Simulation summary

crystal & symmetry & case & theory & result & measured \\
\hline
RbK3Zn2As2H2 & Pm & -1.2% uniaxial strain along [001] & r2SCAN & a 6.996 Å; cell length b 4.179 Å; cell parameter along the c axis 9.509 Å; theoretical density 3.074 g cm⁻³; mean NN distance 2.339 Å; minimum first-shell coordination distance d_min of As 2.412 Å & - \\
TaNbVW & F4̄3m & - & r2SCAN & V/N 16 Å³ per atom & - \\
Na2AsF5 & I4mm & - & PBEsol & theoretical Eg (direct) 5.224 eV & - \\
MgVRu₂ & P4/mmm & - & MS-PBEl & average DOS within approximately ±0.2 eV of the Fermi level 0.681 states/eV per atom; mean magnitude of the group velocity on the Fermi surface 3.811 10⁵ m/s & - \\
La₂AlGe & C2 & - & r2SCAN & V/N 28 Å³ per atom & - \\
LaAgPt₂In₂ & Cccm & - & PET-OMAD-S (machine-learned potential) & softest optical mode frequency at q = 0 (negative if unstable) -67.26 cm^-1 & - \\
BaCaZn₂Ge₂ & P3̄m1 & - & PBEsol & softest optical mode frequency at q = 0 (negative if unstable) 56.38 cm^-1 & - \\
HfZnIn2 & P4/mmm & - & r2SCAN & theoretical band gap 0.0 eV & - \\
ordered CdS₀.₂Te₀.₈ & R3m & - & HSE06 & theoretical Eg (direct) 1.109 eV & - \\
ordered Ga₀.₅Al₀.₅P & P4̄m2 & external pressure of 4.5 GPa & TM & V/N 19 Å³ per atom & - \\
Ga4InN5 & Immm & - & r²SCAN+D3(BJ) & electron effective mass 0.28 m_0 & - \\
ordered Sn₀.₂₅Ge₀.₇₅S & Pm & -2.4% (001) biaxial strain & Hartree-Fock & theoretical Eg (direct) 6.291 eV & Sn0.25Ge0.75S (Pnma): smallest direct gap 1.43 eV (nanostructure, diffuse reflectance) \\